Simulation summary

crystal & symmetry & system & measured & method & result \\
\hline
β-InSe & - & initial space group P63/mmc & band gap = 1.34 eV (as the energy of the lowest free exciton, at 17 K, by optical absorption, on a single crystal) & evGW0@r2SCAN & calculated lowest direct band-gap energy E$_{dir}$ 1.448 eV \\
CaH$_{2}$ (calcium hydride) & #225 & - & - & HSE & calculated lowest direct band-gap energy E$_{dir}$ 4.187 eV \\
Ca$_{2}$GaTaO$_{6}$ (calcium gallium tantalum oxide) & #87 & - & - & HSE06@PBE & calculated lowest direct band-gap energy E$_{dir}$ 6.194 eV \\
F4 O2 Rb2 Te1 & #87 & uniaxial ε_[100] = -2.25%, ε$_{⊥}$ = 0 & - & DD-r2SCANH & calculated lowest direct band-gap energy E$_{dir}$ 8.695 eV; optical transition energy (median) 19.07 eV \\
CuAlTe$_{2}$ (copper aluminum telluride) & #122 & (001) plane strained biaxially by +3%, remaining dimensions unchanged & unstrained CuAlTe2 (I-42d): band gap = 2.06 eV (approximate) & HSE & calculated lowest direct band-gap energy E$_{dir}$ 1.903 eV; directional harmonic mean hole mass ⟨1/m$_{h}$*⟩⁻¹ 0.313 m_e; strain energy E$_{s}$ 16.80 meV/atom; ⟨σ$_{∥}$⟩ (tension positive) 2.988 GPa \\
Cu2ZnSiS4 & Pmn21 & +1.5% uniaxial strain along [001] & unstrained Cu2ZnSiS4 (wurtz-stannite, Pmn21): smallest direct gap = 3.39 eV (single crystal, E perpendicular to c, extrapolated to 0 K, piezoreflectance) & DD-r2SCANH & calculated lowest direct band-gap energy E$_{dir}$ 2.765 eV; optical transition energy (median) 7.295 eV \\
Be1 Hg1 Se2 Te2 Zn2 & #1 & - & - & HSE & calculated lowest direct band-gap energy E$_{dir}$ 1.883 eV; directional harmonic mean hole mass ⟨1/m$_{h}$*⟩⁻¹ 0.257 m_e \\
InAl5N6 & P3m1 & -3% biaxial strain in the (0001) plane & - & GLLB-SC & calculated lowest direct band-gap energy E$_{dir}$ 2.254 eV \\
ordered In$_{0.5}$Ga$_{0.5}$P & #156 & (0001) plane strained biaxially by +3%, remaining dimensions unchanged & unstrained In0.5Ga0.5P (alloy, F-43m): band gap = 1.9 eV (298 K, direct, random alloy (disordered Ga/In)) & HSE & calculated lowest direct band-gap energy E$_{dir}$ 1.055 eV; directional harmonic mean hole mass ⟨1/m$_{h}$*⟩⁻¹ 0.240 m_e \\
Ba2SrWO6 & C2/m & +1.5% biaxial strain in the (010) plane & - & MGGAC & calculated lowest direct band-gap energy E$_{dir}$ 3.633 eV \\
Sb2O3 & P21/m & at 8 GPa & Sb2O3 (orthorhombic, Pccn) at ambient pressure: optical gap = 3.3 eV & rev-vdW-DF2 & calculated lowest direct band-gap energy E$_{dir}$ 2.223 eV \\
Ga4As3P & P-43m & - & Ga4As3P (alloy, F-43m): band gap = 1.72 eV (film, photoluminescence) & r²SCAN & calculated lowest direct band-gap energy E$_{dir}$ 1.264 eV \\
Cs$_{2}$PbBr$_{4}$ (cesium lead bromide) & #12 & - & - & PBE0 & calculated lowest direct band-gap energy E$_{dir}$ 4.588 eV \\
Ca$_{2}$SnTe$_{3}$ (calcium tin telluride) & #164 & - & - & r2SCAN50 & calculated lowest direct band-gap energy E$_{dir}$ 3.562 eV \\
cinnabar-type HgSe & P3221 & on the lattice of HgS & unstrained HgSe (F-43m): band gap = 0.0 eV (zero-gap material) & LDA & calculated lowest direct band-gap energy E$_{dir}$ 0.642 eV \\
CdAl$_{2}$O$_{4}$ (cadmium aluminum oxide) & #74 & - & - & HSE & calculated lowest direct band-gap energy E$_{dir}$ 3.884 eV; VRH shear modulus G 91.83 GPa; E$_{VRH}$ 238.5 GPa; Hill-averaged Poisson ratio 0.299; polycrystalline P-wave velocity 7.850 km/s; polycrystalline shear wave velocity 4.204 km/s \\
LiCdInSe$_{3}$ (lithium cadmium indium selenide) & #8 & - & - & rSCAN & calculated lowest direct band-gap energy E$_{dir}$ 1.492 eV \\
As1 In4 P2 Sb1 & #25 & - & - & HSE & calculated lowest direct band-gap energy E$_{dir}$ 0.300 eV \\
Ga5PAs3Sb & Imm2 & - & - & HSE12s+SOC & calculated lowest direct band-gap energy E$_{dir}$ 0.994 eV; directional harmonic mean hole mass ⟨1/m$_{h}$*⟩⁻¹ 0.141 m_e \\
Bi1 La2 O4 Te2 Y1 & #38 & uniaxial ε_[010] = -3%, ε$_{⊥}$ = 0 & - & HSE & calculated lowest direct band-gap energy E$_{dir}$ 2.045 eV \\
PtS2Cl6 & P-1 & at 2 GPa & - & HSE06+D3(BJ) & calculated lowest direct band-gap energy E$_{dir}$ 3.065 eV \\
O6 Si1 Sn1 Zn2 & #146 & keeping the Zn$_{2}$SnGeO$_{6}$ lattice & - & GW (G0W0@PBE) & calculated lowest direct band-gap energy E$_{dir}$ 3.247 eV \\
As1 Ge1 Se1 & #52 & uniaxial strain ε = +4.5% along [100] & - & TPSSh & calculated lowest direct band-gap energy E$_{dir}$ 2.134 eV \\
CdPb4S3Se2 & I4/mmm & - & - & rev-vdW-DF2 & calculated lowest direct band-gap energy E$_{dir}$ 0.840 eV \\